Sr3ZrTi2O9 (Cmmm, No. 65) | r2SCAN | lattice constant a: 5.636 Å | length of lattice vector b: 16.91 Å | c-axis lattice parameter: 4.016 Å | crystal density: 5.151 g/cm³ | ⟨dNN⟩: 2.113 Å | minimum distance from Ti to its nearest neighbors: 1.931 Å
Na3PS4 (P-421c, No. 114), at 6 GPa | LDA | lattice constant a: 6.474 Å | c-axis lattice parameter: 6.541 Å | crystal density: 2.764 g/cm³ | ⟨dNN⟩: 2.273 Å | minimum distance from Na to its nearest neighbors: 2.642 Å | maximum first-shell bond length around sodium: 2.885 Å; vs measured: Na3PS4 (cubic, I-43m) at ambient pressure: density = 2.2 g/cm³ (approximate value); Na3PS4 (tetragonal, P-421c) at ambient pressure: a = 6.952, c = 7.076 Å (diffraction)
Cd4SbB3O10 (Cm, No. 8) | PBE | lattice constant a: 8.034 Å | length of lattice vector b: 16.22 Å | c-axis lattice parameter: 3.574 Å | crystal density: 5.536 g/cm³ | ⟨dNN⟩: 1.653 Å | interaxial angle β in the conventional cell: 100.3 °
HfSn3O8 (Pm), -0.8% uniaxial strain along [100] | PBE | lattice constant a: 5.875 Å | length of lattice vector b: 3.991 Å | c-axis lattice parameter: 9.535 Å | crystal density: 4.921 g/cm³ | ⟨dNN⟩: 1.996 Å | minimum distance from O to its nearest neighbors: 1.929 Å
LiMn2O3 (C2/c, No. 15), (100) biaxial strain, ε = +2% | PBEsol (remark: not the ground state) | lattice constant a: 5.252 Å | length of lattice vector b: 8.697 Å | c-axis lattice parameter: 9.984 Å | crystal density: 4.828 g/cm³ | ⟨dNN⟩: 2.013 Å | minimum distance from Li to its nearest neighbors: 2.135 Å
Sc3AlN4 (P4/mmm), +2.4% uniaxial strain along [110] | PBEsol | lattice constant a: 3.142 Å | c-axis lattice parameter: 8.671 Å | crystal density: 4.228 g/cm³ | ⟨dNN⟩: 2.107 Å | minimum distance from Sc to its nearest neighbors: 2.097 Å | maximum first-shell bond length around scandium: 2.273 Å
Zr3MoN4 (Cmmm, No. 65) | PBEsol | lattice constant a: 6.297 Å | length of lattice vector b: 8.973 Å | c-axis lattice parameter: 3.193 Å | crystal density: 7.837 g/cm³ | ⟨dNN⟩: 2.236 Å | minimum distance from Zr to its nearest neighbors: 2.225 Å
Sn2SSe (Amm2, No. 38), (001) biaxial strain, ε = -2% | rev-vdW-DF2 | lattice constant a: 4.110 Å | length of lattice vector b: 4.102 Å | c-axis lattice parameter: 11.70 Å | crystal density: 5.865 g/cm³ | ⟨dNN⟩: 2.687 Å | minimum distance from Sn to its nearest neighbors: 2.622 Å
InGa2AlO6 (R3) | r2SCAN | lattice constant a: 5.070 Å | c-axis lattice parameter: 13.64 Å | crystal density: 6.186 g/cm³ | ⟨dNN⟩: 1.935 Å | minimum distance from O to its nearest neighbors: 1.911 Å | maximum first-shell bond length around oxygen: 2.266 Å
BaMnZn2 (P4/mmm, No. 123), treated as non-magnetic | PBE | lattice constant a: 3.251 Å | c-axis lattice parameter: 7.539 Å | crystal density: 6.730 g/cm³ | ⟨dNN⟩: 2.697 Å
K4AlTaCl12 (R-3m, No. 166), (10-10) biaxial strain, ε = +0.8% | PBEsol | lattice constant a: 6.895 Å | c-axis lattice parameter: 34.82 Å | crystal density: 2.727 g/cm³ | ⟨dNN⟩: 2.511 Å | minimum distance from K to its nearest neighbors: 3.054 Å | maximum first-shell bond length around potassium: 3.503 Å
hexagonal Co2Ge (P63/mmc), at 5 GPa | r2SCAN | lattice constant a: 3.932 Å | c-axis lattice parameter: 4.901 Å | crystal density: 9.641 g/cm³ | ⟨dNN⟩: 2.330 Å | minimum distance from Ge to its nearest neighbors: 2.270 Å | maximum first-shell bond length around germanium: 2.580 Å; vs measured: Co2Ge (NiAs type, P63/mmc) at ambient pressure: a = 3.917, c = 5.045 Å; Co2Ge (hexagonal, P63/mmc) at ambient pressure: density = 8.91 g/cm³ (theoretical)
AlN (F-43m) | PBEsol | lattice constant a: 4.380 Å | crystal density: 3.240 g/cm³ | ⟨dNN⟩: 1.897 Å; vs measured: a = 4.38 Å (zincblende, 298 K); AlN (P63mc): density = 3.3 g/cm³ (ceramic, AlN > 97%)
LaLuO3 (P3m1, No. 156) | PBE | lattice constant a: 3.764 Å | c-axis lattice parameter: 5.996 Å | crystal density: 8.168 g/cm³ | maximum first-shell bond length around oxygen: 3.125 Å
ZnGeN2 (R3m, No. 160) | PBEsol | lattice constant a: 3.183 Å | c-axis lattice parameter: 15.76 Å | crystal density: 5.981 g/cm³ | ⟨dNN⟩: 1.873 Å | minimum distance from N to its nearest neighbors: 1.780 Å | maximum first-shell bond length around nitrogen: 2.080 Å
CdIn2GeO6 (P-6m2) | PBE | lattice constant a: 3.527 Å | c-axis lattice parameter: 12.74 Å | crystal density: 6.181 g/cm³ | ⟨dNN⟩: 2.016 Å | maximum first-shell bond length around germanium: 2.036 Å
Al4Hf3C6 (R-3m, No. 166) | PBEsol | lattice constant a: 3.301 Å | c-axis lattice parameter: 48.65 Å | crystal density: 7.762 g/cm³ | ⟨dNN⟩: 2.109 Å
Sn2OF2 (C2/m) | rev-vdW-DF2 | lattice constant a: 9.209 Å | length of lattice vector b: 7.906 Å | c-axis lattice parameter: 5.180 Å | crystal density: 5.183 g/cm³ | ⟨dNN⟩: 2.136 Å | interaxial angle β in the conventional cell: 98.07 °; vs measured: a = 9.296, b = 8.076, c = 5.074 Å (diffraction structure determination, on the paper's own axes), density = 5.11 g/cm³ (single crystal, measured density)
CuGaSSe (Cc, No. 9), at 8 GPa | PBEsol | lattice constant a: 7.465 Å | length of lattice vector b: 7.466 Å | c-axis lattice parameter: 6.403 Å | crystal density: 5.561 g/cm³ | ⟨dNN⟩: 2.237 Å | maximum first-shell bond length around gallium: 2.360 Å
La2RuAlO6 (P4/mmm, No. 123) | PBEsol | lattice constant a: 3.852 Å | c-axis lattice parameter: 7.707 Å | crystal density: 7.285 g/cm³ | ⟨dNN⟩: 2.061 Å | minimum distance from Al to its nearest neighbors: 1.852 Å | maximum first-shell bond length around aluminum: 1.926 Å
WTaCo6 (P-6m2, No. 187), at 20 GPa | PBE | lattice constant a: 5.019 Å | c-axis lattice parameter: 4.032 Å | crystal density: 13.56 g/cm³ | ⟨dNN⟩: 2.432 Å | average nearest-neighbor distance at the 12-coordinate Ta site: 2.518 Å
CuCrO2 (C2/m), +0.5% biaxial strain in the (001) plane | PBEsol | lattice constant a: 4.955 Å | length of lattice vector b: 2.973 Å | c-axis lattice parameter: 5.948 Å | crystal density: 5.795 g/cm³ | ⟨dNN⟩: 1.872 Å | minimum distance from Cr to its nearest neighbors: 1.974 Å
AgCu2Sb (P3m1, No. 156), under uniaxial strain of -0.75% in the [11-20] direction | PBE | lattice constant a: 4.357 Å | c-axis lattice parameter: 12.97 Å | crystal density: 8.386 g/cm³ | ⟨dNN⟩: 2.631 Å | minimum distance from Ag to its nearest neighbors: 2.530 Å | maximum first-shell bond length around silver: 3.308 Å
ScInCd2Al2O8 (Pm, No. 6), at 3 GPa | PBE | lattice constant a: 5.752 Å | length of lattice vector b: 3.309 Å | c-axis lattice parameter: 9.164 Å | crystal density: 5.524 g/cm³ | ⟨dNN⟩: 1.989 Å
YSc2Ga3N6 (C2, No. 5), (010) biaxial strain, ε = +1% | PBEsol | lattice constant a: 5.571 Å | length of lattice vector b: 9.240 Å | c-axis lattice parameter: 5.544 Å | crystal density: 5.886 g/cm³ | ⟨dNN⟩: 2.131 Å | minimum distance from N to its nearest neighbors: 2.055 Å
MoMnO4 (Cmmm), at 5 GPa | PBEsol | lattice constant a: 6.570 Å | length of lattice vector b: 6.390 Å | c-axis lattice parameter: 2.795 Å | crystal density: 6.082 g/cm³ | ⟨dNN⟩: 1.889 Å | average nearest-neighbor distance at the 6-coordinate Mo site: 1.964 Å; vs measured: MoMnO4 (C2/m) at ambient pressure: density = 4.05 g/cm³
ZnV2O4 (I41/amd, No. 141) | PBEsol | lattice constant a: 5.848 Å | c-axis lattice parameter: 8.394 Å | crystal density: 5.350 g/cm³ | ⟨dNN⟩: 1.953 Å; vs measured: a = 5.953, c = 8.374 Å (1.8 K, neutron powder diffraction); ZnV2O4 (spinel, Fd-3m): density = 5.16 g/cm³ (X-ray density)
Ba4BiSb (I4mm) | PBE | lattice constant a: 5.331 Å | c-axis lattice parameter: 19.17 Å | crystal density: 5.363 g/cm³ | ⟨dNN⟩: 3.603 Å | minimum distance from Sb to its nearest neighbors: 3.560 Å | maximum first-shell bond length around antimony: 3.870 Å
LaCd3 (Fm-3m, No. 225), at 3 GPa | r2SCAN | lattice constant a: 7.262 Å | crystal density: 8.258 g/cm³ | ⟨dNN⟩: 3.145 Å | average nearest-neighbor distance at the 8-coordinate La site: 3.145 Å
Nb6AsP5 (C2, No. 5), under uniaxial strain of +2% in the [100] direction | PBE | lattice constant a: 4.857 Å | length of lattice vector b: 11.35 Å | c-axis lattice parameter: 7.534 Å | crystal density: 6.636 g/cm³ | ⟨dNN⟩: 2.538 Å | minimum distance from As to its nearest neighbors: 2.602 Å
CdIn2SiO6 (P4/mmm, No. 123), at 16 GPa | PBE (remark: doubtful) | lattice constant a: 3.818 Å | minimum distance from O to its nearest neighbors: 1.649 Å | maximum first-shell bond length around oxygen: 1.909 Å
rock-salt SrO (Fm-3m) | PBE | lattice constant a: 5.205 Å | crystal density: 4.880 g/cm³ | ⟨dNN⟩: 2.603 Å; vs measured: a = 5.16 Å (cubic), density = 4.99 g/cm³ (rock salt, 300 K, X-ray density)